Calculated properties

According to DFT-LDA, TeAsBr (P3m1) has a calculated smallest direct gap of 0.994 eV.
According to PET-MAD-S 1.6 (machine-learned potential), Nb4CdGaC2 (P-6m2) has an E_f of -0.5 eV atom⁻¹.
According to PET-OMat-S (machine-learned potential), NpN (P63/mmc) (remark: without LO-TO splitting) has a highest Γ-point phonon frequency of 320 cm-1.
At the MACE-MPA-0 (machine-learned potential) level, TiCo2Sn (P4/mmm) (biaxial ε_∥ = -1%, (001) plane) shows a lowest optical-branch frequency at the BZ center (negative for an imaginary mode) of 126.2 cm-1.
At the r²SCAN level, WCr3P6Sb2 (Cm) (remark: doubtful: the average over energy may be far from the value at the Fermi level itself, and can even change the other way) shows an electronic DOS in a window of about ±0.4 eV centered on the Fermi energy of 0.284 states/eV per atom.
According to GGA-PBEsol, LiNbRhIn (F-43m) has a calculated band gap E_g of 0.5 eV.
At the GGA-PBEsol level, TiTa2Mo (P4/mmm) shows an E_f of -0.1 eV atom⁻¹.
According to DD-r2SCANH, C5H8O3S2 (P21/c) (under 1 GPa) has a calculated band gap E_g of 5.7 eV.
According to PET-OMat-S (machine-learned potential), NbV3O8 (P2/m) (remark: without LO-TO splitting) has a highest Γ-point phonon frequency of 849 cm-1.
At the MACE-MPA-0 (machine-learned potential) level, Cs5CuAs2 (R-3m) shows a B_0 of 14 GPa.
According to HSE, Cd2ZnWO6 (P21/c) (shear strain of +3% between the [001] and [010] directions) has an average nearest-neighbor distance of 2.001 Å, a d_min(Cd–first shell) of 2.234 Å and a maximum first-shell bond length around cadmium of 2.818 Å.
At the rSCAN level, Sn3S4Te2 (P3m1) shows an electronic DOS in a window of about ±0.2 eV centered on the Fermi energy of 0.230 states/eV per atom.
At the GGA-PBEsol level, tetragonal scheelite BiVO4 shows a calculated smallest direct gap of 2.167 eV.
At the GGA-PBEsol level, Cd4Sn3S2Te5 (Cm) (at the lattice parameters of Pb4Sn3S2Te5) shows an average nearest-neighbor distance of 2.769 Å and a mean distance between the cadmium site and the 6 closest atoms of 3.106 Å.
According to GGA-PBEsol, Ti3GaC (Pm-3m) (-1.5% biaxial strain in the (001) plane) has an electronic DOS in a window of about ±0.2 eV centered on the Fermi energy of 0.600 states/eV per atom, a strain-induced change in total energy of 8.126 meV per atom and an average of the two in-plane principal stresses (tension taken as positive) of -6.436 GPa.
At the PET-OMAD-S (machine-learned potential) level, Cu4Al (P213) (biaxial ε_∥ = -1%, (110) plane) shows an atomic volume of 12 Å³ per atom.
At the r²SCAN level, Ti9Cd3CN2 (P-3m1) shows an atomic volume of 15 Å³ per atom.
According to SevenNet-0 (machine-learned potential), Tl2SnH5F (I4mm) (remark: doubtful: it relaxed to a cell whose proportions differ from the given one's by over 8%) has an atomic volume of 18 Å³ per atom.
According to PET-OMat-S (machine-learned potential), TlSbTe2 (R-3m) (under 3 GPa) has an atomic volume of 32 Å³ per atom. As measured, TlSbTe2 (R-3m) at ambient pressure has a volume of 32.93 Å³/atom (diffraction).
According to MACE-MPA-0 (machine-learned potential), Lu3CuO6 (P-1) (uniaxial [010] strain of +1.5%) has an atomic volume of 12 Å³ per atom.
At the r2SCAN+D3(BJ)+SOC level, A15 V3Pd (uniaxial [111] strain of +1%) shows an atomic volume of 13 Å³ per atom. As measured, unstrained V3Pd (Pm-3n) has a volume of 14.07 Å³/atom (diffraction).
According to HSE, Fe5Co2Ni (R3m) has an atomic volume of 12 Å³ per atom.
According to evGW0@r2SCAN, Ti2SnPtS8 (P3m1) (biaxial ε_∥ = -2.4%, (0001) plane) has a calculated band gap E_g of 1.1 eV.
At the LDA (VWN) level, Co2Ni7 (P-31m) shows a magnetization M of 0.8 μ_B/atom.
At the MGGAC level, Ti6O (P-31m) (uniaxial [0001] strain of +2%) shows an electronic DOS in a window of about ±0.2 eV centered on the Fermi energy of 0.656 states/eV per atom.
According to PET-MAD-S 1.6 (machine-learned potential), Pb2Zn4SSe5 (Cm) has an atomic volume of 26 Å³ per atom.
At the PBE+U level, GdPd2Sn3 (Pbcm) shows a largest on-site spin moment of 6.950 μB.
According to r²SCAN, SrMnSn (P4/nmm) has a unit-cell edge length a of 4.682 Å, a cell parameter along the c axis of 7.692 Å, a calculated density of 5.145 g/cm^3, an average nearest-neighbor distance of 3.039 Å, a d_min(Sn–first shell) of 2.846 Å and a maximum first-shell bond length around tin of 2.846 Å. In experiments on it, a = 4.659, c = 7.743 Å (diffraction).
At the r²SCAN level, SrCaY4O8 (Amm2) (biaxial ε_∥ = +1.2%, (001) plane) shows an atomic volume of 15 Å³ per atom.
At the SevenNet-l3i5 (machine-learned potential) level, MoPd5 (P-62m) (remark: without LO-TO splitting) shows a highest Γ-point phonon frequency of 195 cm-1.
At the HSE level, IrSn2 (Fm-3m) (biaxial ε_∥ = -0.75%, (110) plane) shows an electronic DOS in a window of about ±0.2 eV centered on the Fermi energy of 0.342 states/eV per atom and an average Fermi velocity of 8.989 10⁵ m/s.
According to SevenNet-l3i5 (machine-learned potential), GeSi8C (R3m) (uniaxial [11-20] strain of -4.5%) has a strain-induced change in total energy of 11.34 meV per atom and a uniaxial stress (+ tensile, − compressive) of -4.124 GPa.